formula & symmetry & case & theory & calculated band gap Eg [eV] & measured \\
\hline
ordered Na1.5Li1.5Bi & P3m1 & - & GLLB-SC & 0.96 & - \\
zinc zirconate & R3c & - & HSE06@PBE & 5.59 & - \\
LiPb & Pmmn & - & PBE & 0.00 & - \\
ordered Hf0.5Ti0.5Ge0.5Si1.5 & C2 & +2.4% equibiaxial strain in (001), other strain components zero & PBE & 0.00 & - \\
ordered Sn1.5Si1.5N4 & C2 & - & HSE06@PBE & 2.61 & - \\
NaZn2Ta3O10 & P4/mmm & - & r2SCAN & 0.74 & - \\
ordered CdS0.5Se0.5 & P-6m2 & +2.4% equibiaxial strain in (0001), other strain components zero & mBJ & 1.29 & - \\
TiNb3C2N2 & R3m & +3% [11-20] uniaxial strain, lateral dimensions fixed & PBEsol & 0.00 & - \\
ScGa2AlS6 & R3 & - & r2SCAN & 1.90 & - \\
GeSn2O3 & P21/m & - & PBE & 0.67 & - \\
K2CuSb & Cmcm & (001) plane strained biaxially by -1% & PBE0 & 2.36 & - \\
As2SiTeO8 & Pm & - & GW (G₀W₀@PBE) & 2.90 & - \\
ordered In0.25Sc0.25Al0.5N & P3m1 & under 3 GPa & WC & 1.60 & - \\
ordered Al0.5Ga0.5B2N3 & Pm & (001) plane strained biaxially by -3% & r2SCAN & 2.81 & - \\
Na2NiO2 & Immm & - & GW (G₀W₀@PBE) & 2.21 & - \\
Zr2Nb2CN3 & I4/mmm & under 10 GPa & LDA & 0.00 & - \\
Fe7Ni & Im-3m & (111) plane strained biaxially by +1.6% & RPBE & 0.00 & - \\
elpasolite K2NaFeF6 & - & at the lattice parameters of Rb2NaFeF6 & PBEsol & 1.53 & - \\
monoclinic indium(II) selenide & - & - & revPBE+D3(BJ) & 0.19 & InSe (phase not stated): band gap 1.2 eV (direct, bulk) \\
ditantalum pentoxide & Pmmn & -1.5% [001] uniaxial strain & GLLB-SC & 4.51 & unstrained Ta2O5 (phase not stated): band gap 3.9 eV \\
Y4AsO4Cl & P2/m & +0.5% [010] uniaxial strain & PBE0@PBE & 2.55 & - \\
ordered Sn0.5Si0.5O2 & C2 & - & HSE06 & 4.85 & - \\
α-trisilicon tetranitride & - & (0001) plane strained biaxially by -2% & PBE+D2 & 5.02 & unstrained Si3N4 (P31c): optical gap 5.6 eV (powder, diffuse reflectance edge) \\
Y2VPO8 & I-4m2 & - & GLLB-SC & 4.96 & - \\